With HSE06@PBE, we obtain for a (001)-oriented rock-salt KI surface (7.2 Å slab) a calculated band-gap energy of 4.87 eV. As measured, bulk KI (Fm-3m) has a band gap of 6.17 eV.

Calculations on a two-dimensional crystal of Ga$_2$TeSe (P3m1) (2-layer) with HSE06@PBE yield a calculated band-gap energy of 1.61 eV. Experimentally, GaTe0.5Se0.5 (alloy, monoclinic, C2/m) has a band gap of 1.8 eV (nanostructure, photoluminescence).

With PBE0@PBE, we obtain for AlGa3AsP3 (R3m) a calculated band-gap energy of 2.57 eV.

Calculations on YInSiGeO7 (P1) with DFT (PBE) yield a calculated band-gap energy of 3.10 eV.

Calculations on MgCdIn$_3$AlO$_8$ (R3m) with r2SCAN meta-GGA yield a calculated band-gap energy of 2.25 eV.

Calculations on K₄PtNiH₄(110) (P4/mmm) (thickness t = 5.7 Å) with DFT (PBEsol) yield a calculated band-gap energy of 0.39 eV.

Calculations on KNaTiO$_3$ (C2/c) with DFT (PBEsol) yield a calculated band-gap energy of 3.66 eV.

Calculations on Sc$_2$AlInN$_4$ (Cm) with revTPSS yield a calculated band-gap energy of 1.33 eV.

Calculations on SiSn (P63mc) with DFT (PBE) (remark: doubtful: the gap is so narrow that the bands may be crossed or inverted) yield a calculated band-gap energy of 0.12 eV.

With HSE06 hybrid DFT, we obtain for GaAl$_3$PAs$_3$ (R3m) a calculated band-gap energy of 2.00 eV.

With PBE0@PBE, we obtain for SnSi2 (I-4m2) a calculated band-gap energy of 1.40 eV.

Calculations on a two-dimensional crystal of MnPtSeS$_3$ with PBE+U yield a calculated band-gap energy of 0.43 eV.

With HSE06@PBE, we obtain for HfGeSi$_4$N$_8$ (Pm) a calculated band-gap energy of 4.17 eV.

With HSE06 hybrid DFT, we obtain for rock-salt PbSe (Fm-3m) a calculated band-gap energy of 0.97 eV. In experiments on it, the band gap is 0.27 eV (powder, diffuse reflectance).

Calculations on the (001) surface of rock-salt PbTe (Fm-3m) (19.3 Å film) with r2SCAN meta-GGA yield a calculated band-gap energy of 1.24 eV. When bulk PbTe (Fm-3m) is measured, the band gap is 0.29 eV (bulk).

Calculations on a (010)-oriented TaNbO$_5$ surface (Cm) (5.8 Å slab) with DFT (PBE) yield a calculated band-gap energy of 2.51 eV.

With DFT-LDA, we obtain for a two-dimensional crystal of BiSbS$_3$ (R3m) (3-layer) a calculated band-gap energy of 0.42 eV.

With WC, we obtain for a (10-10)-oriented wurtzite BN surface (8.8 Å slab) a calculated band-gap energy of 3.69 eV. Experimentally, bulk BN (hexagonal, P63/mmc) has a band gap of 5.95 eV (single crystal, direct).

With HSE06@PBE, we obtain for a (001)-oriented rock-salt SrS surface (Fm-3m) (17.9 Å slab) a calculated band-gap energy of 3.48 eV. Experimentally, bulk SrS (Fm-3m) has a band gap of 4.1 eV.

With HSE06@PBE, we obtain for SrTe$_2$ (Pa-3) a calculated band-gap energy of 2.48 eV.

With HSE06 hybrid DFT, we obtain for a (001)-oriented B1 RbF surface (11.5 Å slab) a calculated band-gap energy of 6.49 eV. Experiment gives bulk RbF (rock salt, Fm-3m) a band gap of 10.3 eV (mostly low-temperature values).

Calculations on ScGaIn$_2$O$_6$ (R3) with WC yield a calculated band-gap energy of 2.37 eV.

With DFT (PBE), we obtain for a (11-20)-oriented Au$_2$In$_3$Sn surface (R3m) (7.0 Å slab) a calculated band-gap energy of 0.00 eV.

Calculations on SrCaMg4 (P63mc) with DFT (PBE) yield a calculated band-gap energy of 0.00 eV.